Computed values

HSE03 gives anatase TiO2 a calculated band gap of 3.37 eV. As measured, it has a band gap of 3.2 eV (anatase).
PBE+D3(BJ) gives TaAs2 (I4/mmm) a formation energy per atom of -0.34 eV per atom.
PBE+D3(BJ) gives ordered NbW0.5Mo0.5Se4 (Imm2) (+2% biaxial strain in the (010) plane) a strain energy of 9.765 meV atom⁻¹ and an average in-plane stress (tensile positive) of 3.848 GPa.
DFT-PBEsol predicts that ordered Cd0.75Zn0.25Te (Cm) (-3% biaxial strain in the (001) plane) has a directionally averaged hole effective mass (harmonic mean) of 0.191 mₑ, a strain energy of 11.73 meV atom⁻¹ and an average in-plane stress (tensile positive) of -1.880 GPa.
DFT-PBE gives cubic RbMnF3 (+0.8% biaxial strain in the (001) plane) a largest single-site spin moment (m_max) of 4.411 Bohr magnetons, a strain energy of 0.287 meV atom⁻¹ and an average in-plane stress (tensile positive) of 0.842 GPa.
MACE-MPA-0 (machine-learned potential) predicts that LuScSi2O7 (C2) has a formation energy per atom of -3.39 eV per atom.
DFT-PBE gives InBeP (P4/nmm) a mass density of 4.720 g/cm3, an average nearest-neighbor distance ⟨dNN⟩ of 2.496 angstrom, a lattice constant a of 3.597 angstrom, a lattice parameter c of 8.417 angstrom and a ⟨d⟩ from the In site to its 9 NNs of 3.292 angstrom.
vdW-DF-C09 gives Au3Cd (Pm-3m) (at 6 GPa) an average volume per atom of 17.1 Å³/atom. Measurements on Au3Cd (P4/mmm) at ambient pressure find a volume of 17.46 Å³/atom (diffraction).